With r2SCAN, we obtain for dolomite-type SrSn(BO3)2 a position of the strongest Raman peak of 426 cm^-1, an area % of the strongest Raman peak of 65, a scattering efficiency of the most intense Raman band of 100 ×10⁻⁹ per cm per sr, a sum of the scattering efficiencies of all Raman lines of 160 ×10⁻⁹ per cm per sr and a directionally averaged high-frequency permittivity of 3.01.

With r2SCAN+rVV10 and r2SCAN, we obtain for defect chalcopyrite CdAl2Te4 (No. 82) a position of the strongest Raman peak of 102 cm^-1, an area % of the strongest Raman peak of 57, a scattering efficiency of the most intense Raman band of 4100 ×10⁻⁹ per cm per sr, a sum of the scattering efficiencies of all Raman lines of 7300 ×10⁻⁹ per cm per sr and a directionally averaged high-frequency permittivity of 7.16.

With r2SCAN, we obtain for the hafnium tin oxide HfSnO4 (No. 119) a position of the strongest Raman peak of 539 cm^-1, an area % of the strongest Raman peak of 25, a scattering efficiency of the most intense Raman band of 84 ×10⁻⁹ per cm per sr, a sum of the scattering efficiencies of all Raman lines of 330 ×10⁻⁹ per cm per sr and a directionally averaged high-frequency permittivity of 3.81.

Calculations on Heusler Ni2MnSn (Fm-3m) with r2SCAN yield a position of the strongest Raman peak of 141 cm^-1.

Calculations on BiSe2 (C2/m) with r2SCAN+rVV10 and r2SCAN yield a position of the strongest Raman peak of 181 cm^-1, an area % of the strongest Raman peak of 39, a scattering efficiency of the most intense Raman band of 35000 ×10⁻⁹ per cm per sr, a sum of the scattering efficiencies of all Raman lines of 91000 ×10⁻⁹ per cm per sr and a directionally averaged high-frequency permittivity of 14.96.

With r2SCAN, we obtain for the aluminum tin oxide Al2SnO4 (No. 40) a position of the strongest Raman peak of 107 cm^-1, an area % of the strongest Raman peak of 38, a scattering efficiency of the most intense Raman band of 120 ×10⁻⁹ per cm per sr, a sum of the scattering efficiencies of all Raman lines of 310 ×10⁻⁹ per cm per sr and a directionally averaged high-frequency permittivity of 3.46.

With r2SCAN, we obtain for full-Heusler Co2FeGe a position of the strongest Raman peak of 249 cm^-1.

With r2SCAN, we obtain for CaP6N12H4 (No. 64) a position of the strongest Raman peak of 3407 cm^-1, an area % of the strongest Raman peak of 20, a scattering efficiency of the most intense Raman band of 100 ×10⁻⁹ per cm per sr, a sum of the scattering efficiencies of all Raman lines of 510 ×10⁻⁹ per cm per sr and a directionally averaged high-frequency permittivity of 3.70.

With r2SCAN, we obtain for LaGaOS2 (No. 57) a position of the strongest Raman peak of 353 cm^-1, an area % of the strongest Raman peak of 16, a scattering efficiency of the most intense Raman band of 280 ×10⁻⁹ per cm per sr, a sum of the scattering efficiencies of all Raman lines of 1700 ×10⁻⁹ per cm per sr and a directionally averaged high-frequency permittivity of 6.25.

Calculations on La2CuAlS5 (Cmc21) with r2SCAN yield a position of the strongest Raman peak of 277 cm^-1, an area % of the strongest Raman peak of 10, a scattering efficiency of the most intense Raman band of 230 ×10⁻⁹ per cm per sr, a sum of the scattering efficiencies of all Raman lines of 2200 ×10⁻⁹ per cm per sr and a directionally averaged high-frequency permittivity of 7.26.

With r2SCAN+rVV10 and r2SCAN, we obtain for the barium titanium antimonide Ba4TiSb4 (No. 137) a position of the strongest Raman peak of 101 cm^-1, an area % of the strongest Raman peak of 28, a scattering efficiency of the most intense Raman band of 3000 ×10⁻⁹ per cm per sr, a sum of the scattering efficiencies of all Raman lines of 11000 ×10⁻⁹ per cm per sr and a directionally averaged high-frequency permittivity of 9.09.

With r2SCAN, we obtain for the barium copper oxide Ba2Cu2O5 (No. 33) a position of the strongest Raman peak of 638 cm^-1, an area % of the strongest Raman peak of 37, a scattering efficiency of the most intense Raman band of 2600 ×10⁻⁹ per cm per sr, a sum of the scattering efficiencies of all Raman lines of 6900 ×10⁻⁹ per cm per sr and a directionally averaged high-frequency permittivity of 5.14.

With r2SCAN+rVV10 and r2SCAN, we obtain for HfS2 (hafnium disulfide) (No. 166) a position of the strongest Raman peak of 334 cm^-1, an area % of the strongest Raman peak of 66, a scattering efficiency of the most intense Raman band of 1600 ×10⁻⁹ per cm per sr, a sum of the scattering efficiencies of all Raman lines of 2500 ×10⁻⁹ per cm per sr and a directionally averaged high-frequency permittivity of 7.24. Experimentally, HfS2 (CdI2 type, P-3m1) has an electronic permittivity of 5.3 (in the basal plane, 298 K, infrared reflectance).

With r2SCAN, we obtain for α-cristobalite silica (No. 92) a position of the strongest Raman peak of 420 cm^-1, an area % of the strongest Raman peak of 43, a scattering efficiency of the most intense Raman band of 28 ×10⁻⁹ per cm per sr, a sum of the scattering efficiencies of all Raman lines of 64 ×10⁻⁹ per cm per sr and a directionally averaged high-frequency permittivity of 2.20. Experiment gives SiO2 (P41212) an electronic permittivity of 2.211 (in the basal plane).

Calculations on anti-bixbyite magnesium phosphide with r2SCAN yield a position of the strongest Raman peak of 203 cm^-1, an area % of the strongest Raman peak of 53, a scattering efficiency of the most intense Raman band of 280 ×10⁻⁹ per cm per sr, a sum of the scattering efficiencies of all Raman lines of 520 ×10⁻⁹ per cm per sr and a directionally averaged high-frequency permittivity of 6.41.

With r2SCAN, we obtain for β-BBO a position of the strongest Raman peak of 55 cm^-1, an area % of the strongest Raman peak of 26, a scattering efficiency of the most intense Raman band of 46 ×10⁻⁹ per cm per sr, a sum of the scattering efficiencies of all Raman lines of 180 ×10⁻⁹ per cm per sr and a directionally averaged high-frequency permittivity of 2.69.

With r2SCAN, we obtain for HP-bismuth oxide a position of the strongest Raman peak of 138 cm^-1, an area % of the strongest Raman peak of 30, a scattering efficiency of the most intense Raman band of 1600 ×10⁻⁹ per cm per sr, a sum of the scattering efficiencies of all Raman lines of 5400 ×10⁻⁹ per cm per sr and a directionally averaged high-frequency permittivity of 6.38.

Calculations on the calcium tin oxide Ca2Sn3O8 (No. 186) with r2SCAN yield a position of the strongest Raman peak of 632 cm^-1, an area % of the strongest Raman peak of 34, a scattering efficiency of the most intense Raman band of 65 ×10⁻⁹ per cm per sr, a sum of the scattering efficiencies of all Raman lines of 190 ×10⁻⁹ per cm per sr and a directionally averaged high-frequency permittivity of 3.45.

Calculations on LaZrF7 (P21) with r2SCAN yield a position of the strongest Raman peak of 620 cm^-1, an area % of the strongest Raman peak of 27, a scattering efficiency of the most intense Raman band of 16 ×10⁻⁹ per cm per sr, a sum of the scattering efficiencies of all Raman lines of 62 ×10⁻⁹ per cm per sr and a directionally averaged high-frequency permittivity of 2.21.

With r2SCAN+U and r2SCAN, we obtain for YCo3O6 (C2/m) a position of the strongest Raman peak of 530 cm^-1, an area % of the strongest Raman peak of 23, a scattering efficiency of the most intense Raman band of 210 ×10⁻⁹ per cm per sr, a sum of the scattering efficiencies of all Raman lines of 890 ×10⁻⁹ per cm per sr and a directionally averaged high-frequency permittivity of 5.30.

Calculations on Ca4Al2(CO3)(OH)12·5H2O (P1) with r2SCAN+rVV10 and r2SCAN yield a position of the strongest Raman peak of 3171 cm^-1, an area % of the strongest Raman peak of 7, a scattering efficiency of the most intense Raman band of 18 ×10⁻⁹ per cm per sr, a sum of the scattering efficiencies of all Raman lines of 240 ×10⁻⁹ per cm per sr and a directionally averaged high-frequency permittivity of 2.50.

Calculations on the zinc indium aluminum selenide Zn3InAlSe6 (No. 146) with r2SCAN+rVV10 and r2SCAN yield a position of the strongest Raman peak of 133 cm^-1, an area % of the strongest Raman peak of 40, a scattering efficiency of the most intense Raman band of 1200 ×10⁻⁹ per cm per sr, a sum of the scattering efficiencies of all Raman lines of 2900 ×10⁻⁹ per cm per sr and a directionally averaged high-frequency permittivity of 6.25.

Calculations on the barium strontium magnesium antimonide BaSrMgSb2 (No. 36) with r2SCAN+rVV10 and r2SCAN yield a position of the strongest Raman peak of 88 cm^-1, an area % of the strongest Raman peak of 11, a scattering efficiency of the most intense Raman band of 500 ×10⁻⁹ per cm per sr, a sum of the scattering efficiencies of all Raman lines of 4700 ×10⁻⁹ per cm per sr and a directionally averaged high-frequency permittivity of 8.68.

Calculations on Ba4SbPO (No. 107) with r2SCAN+rVV10 and r2SCAN yield a position of the strongest Raman peak of 79 cm^-1, an area % of the strongest Raman peak of 35, a scattering efficiency of the most intense Raman band of 830 ×10⁻⁹ per cm per sr, a sum of the scattering efficiencies of all Raman lines of 2400 ×10⁻⁹ per cm per sr and a directionally averaged high-frequency permittivity of 7.56.